{"compound": "GaTi2", "space_group": "P63/mmc", "method": "MACE-MPA-0 (machine-learned potential)", "volume [Å³ per atom]": 16.3, "experimental value": "volume = 16.15 Å³/atom (diffraction)"}
{"compound": "ZrWAl6", "space_group": "P4/mmm", "method": "DFT (PBEsol)", "elastic constant C33 [GPa]": 263.7, "elastic constant C44 [GPa]": 104.1, "Poisson's ratio (Hill average)": 0.210, "longitudinal speed of sound in a polycrystal [km/s]": 6.642, "transverse speed of sound in a polycrystal [km/s]": 4.025, "elastic Debye temperature [K]": 526.7}
{"compound": "TiC2", "space_group": "P6/mmm", "method": "DFT (PBEsol)", "density [g/cm³]": 5.183, "mean distance to the nearest neighbour [Å]": 1.833, "lattice constant a [Å]": 2.661, "lattice constant c [Å]": 3.756, "mean distance from the C site to its 3 nearest neighbours [Å]": 1.536}
{"compound": "AlGaN2", "space_group": "P3m1", "system": "using the InAlN2 cell parameters", "method": "DFT (PBEsol)", "calculated smallest direct gap [eV]": 1.628}
{"compound": "Heusler SnNi2Sc", "space_group": "Fm-3m", "method": "MS2", "density of states within about 0.2 eV of the Fermi level [states/eV per atom]": 0.607, "mean Fermi velocity [10⁵ m/s]": 3.934}
{"compound": "AlIn2SbAs2", "space_group": "I-4m2", "method": "r2SCAN meta-GGA", "density [g/cm³]": 5.137, "mean distance to the nearest neighbour [Å]": 2.604, "lattice constant a [Å]": 4.321, "lattice constant c [Å]": 18.29, "mean distance from the Sb site to its 4 nearest neighbours [Å]": 2.777}
{"compound": "ZnPb2Se2Te", "space_group": "I4/mmm", "method": "SCAN", "remark": "doubtful: it includes the strain energy of another functional's geometry", "formation energy [eV per atom]": -0.41}
{"compound": "AlSb", "space_group": "F-43m", "system": "at 2 GPa", "method": "HSEsol", "calculated band gap [eV]": 1.71, "experimental value": "AlSb (F-43m) at ambient pressure: band gap = 1.6 eV"}
{"compound": "GaBPSb", "space_group": "P3m1", "system": "(0001) plane strained biaxially by +4.5%", "method": "r2SCAN meta-GGA", "volume [Å³ per atom]": 20.9}
{"compound": "TiTaSi2", "space_group": "R-3m", "method": "DFT-LDA", "density of states within about 0.2 eV of the Fermi level [states/eV per atom]": 0.611, "mean Fermi velocity [10⁵ m/s]": 4.010}
{"compound": "α-Ca", "method": "DFT (PBEsol)", "mean Fermi velocity [10⁵ m/s]": 3.644, "shear modulus (Hill average) [GPa]": 8.07, "Young's modulus (Hill average) [GPa]": 21.07, "elastic constant C11 [GPa]": 22.87, "elastic constant C12 [GPa]": 15.64, "elastic constant C44 [GPa]": 13.69, "experimental value": "shear modulus = 7.38 GPa (348 K), Young's modulus = 20 GPa (fcc), C11 = 27 GPa, C12 = 18 GPa, C44 = 14 GPa (single crystal)"}
{"compound": "rhombohedral AlF3", "system": "using the GaF3 cell parameters", "method": "GLLB-SC", "electron effective mass [electron masses]": 0.61}
{"compound": "HfGeO4", "space_group": "I41md", "method": "DFT (PBE)", "volume [Å³ per atom]": 11.3, "experimental value": "HfGeO4 (I41/a): volume = 10.34 Å³/atom (diffraction)"}
{"compound": "Mo2RuCu", "space_group": "P4mm", "method": "r2SCAN meta-GGA", "density of states within about 0.2 eV of the Fermi level [states/eV per atom]": 0.943, "mean Fermi velocity [10⁵ m/s]": 2.697, "Drude plasma energy (mean over directions) [eV]": 4.142, "Drude plasma energy (in the basal plane) [eV]": 4.104, "Drude plasma energy (along c) [eV]": 4.218, "resistivity times mean free path, ρλ (mean over directions) [10⁻¹⁶ Ω m²]": 9.897}
{"compound": "alpha-Sn", "system": "(111) plane strained biaxially by +1.2%", "method": "GFN1-xTB (tight binding)", "energy relative to the unstrained cell [meV/atom]": 3.114, "mean in-plane stress, positive in tension [GPa]": 1.219}
{"compound": "zinc-blende GaAs", "space_group": "F-43m", "method": "DFT (PBE)", "electron effective mass [electron masses]": 0.02, "experimental value": "electron mass = 0.067 m_e (zinc blende, literature value)"}